Stillinger-Weber (force field) predicts that Cd2ZnSe3 (P3m1) has a volume of 26 Å3/atom.
MACE-MPA-0 (machine-learned potential) gives 4H-SiC (P63mc) (-2% uniaxial strain along [11-20]) a volume of 10 Å3/atom. In the lab, unstrained SiC (R3m) shows a volume of 10.35 Å³/atom (diffraction).
DFT (r2SCAN) predicts that Mg2InVO6 (Cc) (+2% biaxial strain in the (001) plane) has a volume of 12 Å3/atom.
CHGNet 0.3.0 (machine-learned potential) gives YFeCu (Imma) (-1% biaxial strain in the (001) plane) a volume of 16 Å3/atom.
rev-vdW-DF2 gives CdSiAsI (P3m1) a volume of 31 Å3/atom.
PET-MAD-S 1.6 (machine-learned potential) gives Ge3Si (Cm) (+3% biaxial strain in the (001) plane) a volume of 23 Å3/atom.
PET-OMAD-S (machine-learned potential) predicts that N4Sc3Ti (Pm-3m) (-0.75% equibiaxial strain in (110)) has a volume of 10 Å3/atom.
DFT-PBEsol gives O6SnSr2Zr (I4/m) (+1.5% equibiaxial strain in (001)) a volume of 14 Å3/atom.
DFT-PBEsol gives MgCd2Zn2Te5 (Imm2) a volume of 31 Å3/atom.
PET-OMAD-S (machine-learned potential) predicts that CuKN2Ti (P-4m2) (-0.5% equibiaxial strain in (001)) has a volume of 15 Å3/atom.
DFT-PBE predicts that TiNb2TaO8 (Pm) has a volume of 12 Å3/atom.
DFT-PBE predicts that Fe4GeSi4 (P2_1/m) has a volume of 13 Å3/atom.